Task: estimate the r2SCAN+rVV10 result for TaGe (F-43m).
Answer: density of electronic states g(E) within roughly 0.2 eV on either side of the Fermi level 0.691 states/eV per atom and avg. Fermi velocity vF 4.290 10⁵ m/s

Task: estimate the GFN1-xTB (tight binding) result for Ga₃ScO₆ (Cm).
Answer: average volume per atom 10.3 Å³/atom

Q: What does PBE give for La₂FeCo₁₇Ge₈ (Fmmm)?
A: The magnetic moment per atom is 0.57 μ_B/atom.

Q: What does PBE0@PBE give for ordered Mg₀.₂₅Cd₀.₂₅Zn₀.₅O (Amm2) (uniaxial strain ∥ [100]: -1%)?
A: The calculated direct band gap is 2.955 eV.

Q: What does rSCAN give for cubic perovskite RbZnF3 (Pm-3m) (+0.75% shear strain between [110] and [001])?
A: The calculated direct band gap is 6.159 eV.

Task: estimate the MACE-MPA-0 (machine-learned potential) result for HfSi4C3Ge2 (P3m1).
Answer: lowest Γ-point phonon frequency excluding acoustic modes (imaginary reported as negative) 14.18 cm⁻¹

Task: estimate the PET-MAD-S 1.6 (machine-learned potential) result for Hf4Al2CN (P-3m1) (+0.5% biaxial strain in the (0001) plane).
Answer: average volume per atom 16.1 Å³/atom

Q: What does PBE+D3(BJ) give for ordered In₀.₇₅Ga₀.₂₅Se (P3m1) (uniaxial strain ∥ [0001]: -1%)?
A: The average volume per atom is 28.0 Å³/atom.

Q: What does PBE give for LuErCo₂C₄ (Pmc2₁) (remark: 4f levels left out)?
A: The calculated E_CBM − E_VBM over the mesh k-points only (may exceed the true Eg, taken as 0 if below 0.1 eV) is 0.00 eV.

Q: What does PBE+D3(BJ) give for ordered Mg₀.₂₅Zn₀.₇₅O (P3m1) ((0001)-plane biaxial strain: -3%)?
A: The calculated direct band gap is 1.087 eV.
In the lab, Mg0.25Zn0.75O (alloy, P63mc) shows a band gap of 3.83 eV (film, optical absorption).

Task: estimate the LDA result for InAuO (P4/mmm).
Answer: lowest Γ-point phonon frequency excluding acoustic modes (imaginary reported as negative) -45.05 cm⁻¹

Q: What does MACE-MPA-0+D3(BJ) (machine-learned potential) give for ZnPbSn₂O₆ (Cm)?
A: The lowest Γ-point phonon frequency excluding acoustic modes (imaginary reported as negative) is 58.85 cm⁻¹.

Q: What does PBEsol give for hexagonal cadmium sulfide (uniaxial strain ∥ [112̄0]: +2%)?
A: The lattice parameter a is 4.109 Å, the c is 6.669 Å, the density is 4.850 g/cm3, the mean nearest-neighbour (NN) spacing is 2.520 Å, the shortest Cd nearest-neighbour distance is 2.520 Å and the maximum distance from Cd to its first-shell neighbors is 2.526 Å.
In experiments on unstrained CdS (P63mc), a = 4.14 Å. In experiments on unstrained CdS (greenockite, P63mc), the density is 4.9 g/cm³ (298 K).

Q: What does PBE give for HfTi2VO8 (Pmmm) (+2% uniaxial strain along [001])?
A: The maximum distance from O to its first-shell neighbors is 2.114 Å and the mean transverse strain ε_trans is -0.252 %.

Q: What does PBEsol+SOC give for Ni2Ge (Pnma) (-2% biaxial strain in the (100) plane)?
A: The density of electronic states g(E) within roughly 0.4 eV on either side of the Fermi level is 0.453 states/eV per atom.

Task: estimate the r²SCAN result for TaC (P-62m).
Answer: density of electronic states g(E) within roughly 0.2 eV on either side of the Fermi level 0.556 states/eV per atom

Q: What does r²SCAN give for trigonal barium disilicide (P3̄m1) ((0001) in-plane biaxial strain of -4.5%, no out-of-plane cell relaxation)?
A: The density of electronic states g(E) within roughly 0.2 eV on either side of the Fermi level is 0.278 states/eV per atom, the avg. Fermi velocity vF is 5.864 10⁵ m/s, the strain energy is 57.34 meV atom⁻¹ and the average in-plane stress (σxx + σyy)/2 (tensile > 0) is -8.862 GPa.

Q: What does PBE give for V₂Se₅ (I4/mmm)?
A: The density of electronic states g(E) within roughly 0.2 eV on either side of the Fermi level is 0.775 states/eV per atom.

Q: What does r²SCAN give for IrSn4 (Ccce) (+1.5% biaxial strain in the (001) plane)?
A: The average volume per atom is 23.7 Å³/atom.
Measurements on unstrained IrSn4 (I41/acd) find a volume of 22.66 Å³/atom (diffraction).

Q: What does PET-OMAD-S (machine-learned potential) give for phenacite-type germanium nitride?
A: The average volume per atom is 12.4 Å³/atom.

Q: What does PBE0@PBE give for InGaAlP₃ (Cm)?
A: The calculated direct band gap is 3.068 eV.

Task: estimate the MACE-MPA-0 (machine-learned potential) result for BaHfSe₂ (R3m).
Answer: bulk modulus 48 GPa

Task: estimate the PBE result for Ru2PtNi (P4/mmm) (+1.2% uniaxial strain along [100]).
Answer: density of electronic states g(E) within roughly 0.2 eV on either side of the Fermi level 1.636 states/eV per atom, avg. Fermi velocity vF 3.096 10⁵ m/s, strain energy 1.578 meV atom⁻¹ and uniaxial stress (tension positive) 3.314 GPa

Task: estimate the PBE result for ordered AlP₀.₅As₀.₅ (R3m) (uniaxial strain ∥ [0001]: +3%).
Answer: directionally averaged hole effective mass (harmonic mean) 0.271 m0, strain energy 7.856 meV atom⁻¹ and uniaxial stress (tension positive) 3.881 GPa

Q: What does PBE give for a nanosheet of BiInSb₄Te₉ (-0.8% in-plane biaxial strain) (remark: doubtful)?
A: The ionization energy is 4.72 eV.

Q: What does rev-vdW-DF2 give for ZnCuO2 (P4mm) (remark: doubtful)?
A: The density of electronic states g(E) within roughly 0.2 eV on either side of the Fermi level is 0.232 states/eV per atom.

Q: What does LDA give for SrAl2HfO6 (P4/mmm)?
A: The electron effective mass is 0.55 m0.

Q: What does HSE06@PBE give for InGaAl2Se6 (Cm) (+2.4% biaxial strain in the (001) plane, other dimensions held)?
A: The calculated Eg is 1.96 eV.

Q: What does PET-OMat-S (machine-learned potential) give for B₂Nb₂SO₇ (Cm) ((010)-plane biaxial strain: -2%)?
A: The strain energy is 11.46 meV atom⁻¹ and the average in-plane stress (σxx + σyy)/2 (tensile > 0) is -9.071 GPa.

Task: estimate the HSE06@PBE result for a sheet of Pb2SSe (+1% uniaxial strain in its plane, at right angles to a shortest lattice vector).
Answer: calculated Eg 1.83 eV

Q: What does HSE06 give for ordered ZnSe₀.₅Te₀.₅ (Pmc2₁) (remark: doubtful: it includes the strain energy of another functional's geometry)?
A: The total energy with respect to the P3m1-ordered phase is -12.55 meV atom⁻¹.

Q: What does r²SCAN give for Ti3SiO8 (Pm)?
A: The density is 2.736 g/cm3, the mean nearest-neighbour (NN) spacing is 1.769 Å, the lattice parameter a is 5.693 Å, the b is 3.664 Å, the c is 8.725 Å and the β (conventional cell) is 91.85 degrees.